Calculated properties

* BiMg$_{3}$O$_{5}$ in P$\bar{1}$: r2SCAN+rVV10 cell volume per atom 11.2 Å^3/atom
* LiMg6GaO8 in P4/mmm: r2SCAN cell volume per atom 9.2 Å^3/atom
* HgZn$_{2}$O$_{3}$ in P2$_{1}$: r2SCAN+rVV10 cell volume per atom 13.1 Å^3/atom
* Ba2BiCoO5 in Pna21: r2SCAN+U cell volume per atom 17.2 Å^3/atom
* Ti$_{4}$CO$_{4}$ in P$\bar{3}$: r2SCAN+rVV10 cell volume per atom 10.2 Å^3/atom
* InMg4PSe4 in Cmc2_1, #36: r2SCAN+rVV10 cell volume per atom 26.1 Å^3/atom
* LiHgIn$_{3}$Sb$_{4}$ in P$\bar{4}$3m: r2SCAN+rVV10 cell volume per atom 31.4 Å^3/atom
* BiNbReO6 in Pna21: HSE06 cell volume per atom 12.9 Å^3/atom
* BaTi2PdAs4 in P-1: r2SCAN cell volume per atom 21.3 Å^3/atom
* cobalt monogermanide (CoGe) in P2$_{1}$/c: r2SCAN cell volume per atom 12.3 Å^3/atom
* La$_{2}$Cr$_{2}$B$_{3}$ in Cmm2: r2SCAN cell volume per atom 18.6 Å^3/atom
* VSn in P6/mmm: r2SCAN cell volume per atom 20.5 Å^3/atom
* AlSi in F$\bar{4}$3m: r2SCAN cell volume per atom 23.4 Å^3/atom
* tungsten monoboride (WB) in I4$_{1}$/amd: r2SCAN cell volume per atom 14.6 Å^3/atom
* HfW$_{4}$C$_{5}$ in P6$_{3}$/mmc: r2SCAN cell volume per atom 10.7 Å^3/atom
* PdIn$_{2}$Se$_{4}$ in I4/mmm: r2SCAN+rVV10 cell volume per atom 23.5 Å^3/atom
* Pt4Si in Cmmm: r2SCAN cell volume per atom 15.6 Å^3/atom
* Al$_{2}$Hf$_{3}$N$_{5}$ in P6$_{3}$/mmc: r2SCAN cell volume per atom 11.7 Å^3/atom
* HfSiF$_{8}$ in Cccm: r2SCAN+rVV10 cell volume per atom 12.7 Å^3/atom
* PtGaTaTe$_{5}$ in P$\bar{3}$m1: r2SCAN+rVV10 cell volume per atom 27.8 Å^3/atom
* Pt$_{2}$TeSe$_{4}$ in Pm: r2SCAN+rVV10 cell volume per atom 22.4 Å^3/atom
* indium orthovanadate (InVO$_{4}$) in Pmc2$_{1}$, treated as non-magnetic: r2SCAN cell volume per atom 11.9 Å^3/atom; vs lab value: InVO4 (Cmcm): volume 13.53 Å³/atom (diffraction)
* LiNdCu$_{2}$O$_{4}$ in P4$_{2}$/mmc: r2SCAN cell volume per atom 11.4 Å^3/atom
* Cs3YAl2V8Si14O46 in P1: r2SCAN+U+rVV10 cell volume per atom 16.3 Å^3/atom
* SmBiMoO$_{5}$ in P$\bar{1}$: r2SCAN+rVV10 cell volume per atom 15.4 Å^3/atom
* TaNb$_{2}$Te$_{5}$ in C2/m: r2SCAN+rVV10 cell volume per atom 26.6 Å^3/atom
* Hf6Ge in P21/c: r2SCAN cell volume per atom 21.1 Å^3/atom
* Cu$_{4}$HgSi$_{2}$Te$_{7}$ in C2: r2SCAN+rVV10 cell volume per atom 26.7 Å^3/atom
* ZnNi$_{3}$O$_{4}$ in Pm$\bar{3}$m: HSE06 cell volume per atom 9.3 Å^3/atom
* MgHfPt$_{2}$Sb$_{2}$ in Pmn2$_{1}$: r2SCAN+rVV10 cell volume per atom 20.0 Å^3/atom
* GaGe$_{3}$N$_{5}$ in Pm: r2SCAN cell volume per atom 12.1 Å^3/atom
* spinel Co3Se4 in Fd-3m: r2SCAN cell volume per atom 17.8 Å^3/atom; vs lab value: Co3Se4 (C2/m): volume 16.40 Å³/atom (diffraction)